r2SCAN predicts that CrWN2 (R-3m) has a computed energy band gap of 0.00 eV.
r²SCAN+rVV10 gives TeO3 (Cmcm, #63) an atomic volume of 12.7 Å^3/atom. When TeO3 (R-3c) is measured, the volume is 11.35 Å³/atom (diffraction).
r2SCAN predicts that Cu2Be (Fd-3m, #227) has a formation energy per atom of 0.00 eV/atom.
r²SCAN+rVV10 gives GaAlSbSe (P-3m1) a shear modulus of 21 GPa and an elastic modulus of 54 GPa.
r²SCAN+rVV10 predicts that BAsO3Se (P1, #1) has a computed E_g^dir of 1.69 eV.
r²SCAN+U gives La2Cu2O5 (Cc, #9) an atomic volume of 13.3 Å^3/atom. Measurements on La2Cu2O5 (Pbam) find a volume of 12.53 Å³/atom (diffraction).
r2SCAN gives CsSrI3 (Cmcm, #63) an optical permittivity ε_opt of 3.13, a wavenumber of the lowest optical phonon at the Γ point of 27 cm⁻¹ and a highest phonon frequency at Γ with the non-analytical term correction of 152 cm⁻¹.
r2SCAN gives ScGa3N4 (P3m1, #156) a maximum local magnetic moment of 0.25 μ_B, a magnetization of 0.01 T, an unsigned degree of spin polarisation at E_F of 48 % and an energy by which FM order is favored over the best competing order of 7 meV per magnetic atom.
r2SCAN gives Fe3H2 (P-31c, #163) a density of 7.10 g/cm3, an energy relative to the most stable decomposition products of 73 meV atom⁻¹, a cohesion energy of 3.66 eV/atom and a density of states at the Fermi level of 0.36 per eV per atom.
r2SCAN gives AcCo2Si2 (I4/mmm, #139) a shear modulus of 60 GPa and an elastic modulus of 148 GPa.
r²SCAN+U+rVV10 gives CuZn9O10 (P1, #1) a formation energy per atom of -1.57 eV/atom.
r2SCAN gives InRuO3 (P-1) (no spin) an atomic volume of 11.7 Å^3/atom.